With r²SCAN, we obtain for nickel metasilicate in #148 (ε_[0001] = -0.75%, uniaxial) (remark: without LO-TO splitting) an ω_max(Γ) of 795 cm^-1.
With GGA-PBEsol, we obtain for Hf2Ti3N4 in #164 a volume of 11.2 A^3/atom.
Calculations on lead(II) telluride in #194 (ε_[11-20] = +0.8%, uniaxial) with HSE yield a computed electronic band gap of 0.37 eV. Measurements on unstrained PbTe (rock salt, Fm-3m) find a band gap of 0.19 eV (4 K, earlier experiment).
With r²SCAN, we obtain for CuPS3 in #136 (ε_[001] = +1.2%, uniaxial) a total energy per atom referenced to zero strain of 0.548 meV per atom and a tension-positive uniaxial stress of 0.709 GPa.
Calculations on NbMo5W2 in #115 with vdW-DF3-opt2 yield a volume of 16.1 A^3/atom.
With GGA-PBEsol, we obtain for Ca2ZrMnO6 in #225 (remark: not the ground state) an enthalpy of formation of -2.80 eV atom⁻¹.
Calculations on Cd2BeS2Te in #119 with GGA-PBEsol yield a harmonic average of the effective mass of holes over crystal directions of 0.444 m_e, a shear modulus (VRH average) of 17.64 GPa, a VRH Young's modulus of 48.30 GPa, an elastic tensor component C11 of 94.96 GPa and an elastic tensor component C12 of 35.13 GPa.
With SCAN, we obtain for chalcopyrite CdGeAs2 in I-42d (+1.5% uniaxial strain along [110]) a total energy per atom referenced to zero strain of 1.315 meV per atom and a tension-positive uniaxial stress of 1.169 GPa.
Calculations on Ra2YMoO6 in #225 with GGA-PBEsol (remark: without LO-TO splitting) yield an ω_max(Γ) of 750 cm^-1.
Calculations on Sn3SiGe4 in #38 (+1% (100) biaxial strain) with GGA-PBEsol yield a volume of 27.1 A^3/atom.
With r²SCAN, we obtain for MgZn5CdO7 in #8 an enthalpy of formation of -1.72 eV atom⁻¹.
With DFT-LDA, we obtain for Cs2GeCl4Br2 in I4/mmm an elastic tensor component C33 of 24.22 GPa, an elastic tensor component C44 of 12.82 GPa, a Poisson's ratio from the Hill-averaged bulk and shear moduli of 0.282, a polycrystalline longitudinal sound velocity of 2.759 km/s, an isotropic aggregate V_S of 1.520 km/s and a Debye temperature (elastic) of 165.6 K.
With r²SCAN, we obtain for Sc5GaN6 in #10 an isotropic aggregate V_S of 5.571 km/s and a Debye temperature (elastic) of 821.3 K.
Calculations on Ti3Cu in Pm-3n with vdW-DF-cx (remark: doubtful: the average over energy may be far from the value at the Fermi level itself, and can even change the other way) yield a N(E) within ~0.2 eV of E_F of 1.258 states/eV per atom.
With PBEsol+D3(BJ), we obtain for K2TlBiI4Br2 in #1 (remark: doubtful: it relaxed to a cell whose proportions differ from the given one's by over 8%) a computed electronic band gap of 2.06 eV.
Calculations on Y2PtAu in #38 with GGA-PBEsol yield a lowest optical phonon frequency at Γ (imaginary shown as negative) of 73.05 cm^-1, an electron-phonon coupling constant λ of 0.291 and a mean free path of electrons at 300 K of 8.582 nm.
Calculations on CoAlCu in I4mm with MACE-MPA-0 (machine-learned potential) yield a K_0 of 151 GPa.
Calculations on MoN2F4 in #2 (ε_[100] = -0.8%, uniaxial) with LDA+SOC yield a total magnetic moment per atom of 0.28 μ_B/atom.
With GGA-PBEsol, we obtain for Ag3SbTe3 in #161 a volume of 27.3 A^3/atom.
Calculations on Pb2CGe in #160 with GGA-PBEsol yield a N(E) within ~0.2 eV of E_F of 0.231 states/eV per atom, a shear modulus (VRH average) of 21.49 GPa, a VRH Young's modulus of 57.15 GPa, an elastic tensor component C11 of 83.58 GPa, an elastic tensor component C12 of 39.09 GPa and an elastic tensor component C13 of 40.59 GPa.
With WC, we obtain for caesium hexachloroniobate(V) in #148 (8 GPa) a computed electronic band gap of 1.91 eV.
Calculations on InGa2B2As5 in #44 with GGA-PBEsol yield a max. Γ phonon freq. (computed cell) of 596.3 cm^-1 and an enthalpy of mixing ΔH_mix from the Imm2 end members InGa4As5 and InB4As5 of 63.79 meV per atom.
Calculations on 1T-platinum(IV) selenide in #164 (uniaxially strained by +1.5% along [11-20], zero transverse strain) with DFT-LDA (remark: doubtful: it relaxed to a cell whose proportions differ from the given one's by over 8%; without LO-TO splitting) yield an ω_max(Γ) of 218 cm^-1.
Calculations on TiHg2Cu3 in #164 with r²SCAN yield a lowest optical phonon frequency at Γ (imaginary shown as negative) of 52.44 cm^-1.